Task: estimate the PBEsol result for intermetallic Fe8Al3 (space group R-3m).
Answer: volume per atom 11.5 A^3/atom

Task: estimate the r2SCAN+rVV10 result for Ag2Se (space group P212121).
Answer: volume per atom 19.6 A^3/atom
In experiments on Ag2Se (P212121), the volume is 19.80 Å³/atom (diffraction).

Q: What does r2SCAN give for the scandium molybdenum technetium oxide Sc17Mo3TcO36 (space group P1)?
A: The volume per atom is 11.3 A^3/atom.

Task: estimate the HSE06 result for orthorhombic silver aluminate.
Answer: volume per atom 12.8 A^3/atom
Experimentally, it has a volume of 12.73 Å³/atom (diffraction).

Task: estimate the r2SCAN result for Hf12Sn3MoO32 (space group C2).
Answer: volume per atom 12.2 A^3/atom

Q: What does r2SCAN give for CuAlP2S6 (space group R3)?
A: The volume per atom is 20.7 A^3/atom.

Q: What does r2SCAN+rVV10 give for strontium gallium tantalate (space group I4/m)?
A: The volume per atom is 12.2 A^3/atom.
Experiment gives it a volume of 12.27 Å³/atom (298 K, diffraction).

Q: What does r2SCAN give for zinc-blende ZnS (space group F-43m)?
A: The volume per atom is 19.6 A^3/atom.
When it is measured, the volume is 19.09 Å³/atom (diffraction).